Formula & Symmetry & System & lab value & Method & Remark & Result \\
\hline
Pt$_{2}$SnS$_{4}$Se$_{2}$ & P3m1 & +1.5% uniaxial strain along [1-100] & - & MVS & - & computed smallest direct gap 1.314 eV \\
Sr2AuAs & Fm-3m & - & - & DFT (LDA) & - & volume 25.4 Å³ per atom \\
In$_{6}$Ir & P4/mmm & +3% biaxial strain in the (110) plane & - & DFT-PBEsol & without LO-TO splitting & highest zone-center phonon frequency 163 cm⁻¹ \\
ordered Li$_{2}$S$_{0.5}$Se$_{0.5}$ & P4/mmm & - & - & DFT-r2SCAN & - & lattice constant a 4.115 Å; lattice constant c 5.844 Å; density 2.329 g/cm³; mean distance to the nearest neighbour 2.504 Å \\
Ni2CuAl & I-4m2 & - & - & DFT-r2SCAN & - & density of states within about 0.2 eV of the Fermi level 0.493 states/eV per atom; mean Fermi velocity 4.940 10⁵ m/s; Drude plasma energy (mean over directions) 5.574 eV; Drude plasma energy (in the basal plane) 4.827 eV; Drude plasma energy (along c) 6.829 eV; resistivity times mean free path, ρλ (mean over directions) 8.832 10⁻¹⁶ Ω m² \\
VRb$_{2}$F$_{4}$ & I4/mmm & +1% biaxial strain in the (001) plane & - & DFT-r2SCAN & - & volume 17.3 Å³ per atom \\
Mg2CdZnTe4 & P-4m2 & +1% biaxial strain in the (110) plane & - & WC & - & volume 32.9 Å³ per atom \\
ordered Sc$_{2}$S$_{0.5}$Se$_{0.5}$Te$_{2}$ & Pm & - & - & r2SCAN+D3(BJ) & - & mean distance from the Sc site to its 6 nearest neighbours 2.860 Å \\
ZnCuTiMg & F-43m & - & - & WC & - & density of states within about 0.2 eV of the Fermi level 0.538 states/eV per atom; mean Fermi velocity 4.093 10⁵ m/s \\
ordered Cd$_{0.75}$Zn$_{0.25}$Te$_{0.75}$S$_{0.25}$ & Pmm2 & -2% uniaxial strain along [001] & - & DFT-PBEsol & - & energy relative to the unstrained cell 0.979 meV/atom; uniaxial stress, positive in tension -0.512 GPa \\
ordered Mg$_{0.5}$Zn$_{0.5}$GeP$_{2}$ & I-4 & - & - & DFT-r2SCAN & - & computed band gap 1.52 eV \\
CdB$_{2}$GeO$_{6}$ & R-3 & - & - & r2SCAN+rVV10 & - & computed smallest direct gap 4.501 eV \\
ordered HfS$_{0.75}$Se$_{0.75}$Te$_{0.5}$ & P3m1 & - & - & DFT (LDA) & doubtful: it includes the strain energy of another functional's geometry & formation energy -1.31 eV per atom \\
ordered Ge$_{0.6}$Si$_{0.4}$ & R-3m & +4.5% biaxial strain in the (0001) plane & - & CAM-B3LYP & - & volume 23.3 Å³ per atom \\
AgInSe2 & R-3m & -0.75% biaxial strain in the (11-20) plane & unstrained AgInSe2 (I-42d): volume 27.00 Å³/atom (diffraction) & MACE-MPA-0 (machine-learned potential) & - & volume 22.9 Å³ per atom \\
Ca$_{3}$STe$_{2}$ & P-3m1 & - & - & DFT-r2SCAN & - & computed smallest direct gap 2.782 eV \\